Calculated properties

When Ga3P2As [P3m1] is calculated with GW (G0W0 from PBE), the calculated bandgap energy is 1.9 eV.

When 10H-SiC [P3m1] (ε_biax = +1.2% in the (0001) plane) is calculated with HSE06@PBE, the calculated bandgap energy is 2.9 eV. In the lab, unstrained SiC (4H, P63mc) shows a band gap of 3.26 eV (below 5 K).

When the tungsten oxide WO3 [Pbca] is calculated with LAK, the calculated bandgap energy is 1.8 eV. As measured, WO3 (P21/c) has a band gap of 2.75 eV.

We ran DFT-PBEsol on the indium gallium nitride In2Ga3N5 [C2] and found that its calculated bandgap energy is 0.5 eV. In the lab, In2Ga3N5 (alloy, P63mc) shows a band gap of 2.05 eV (film, optical transmission).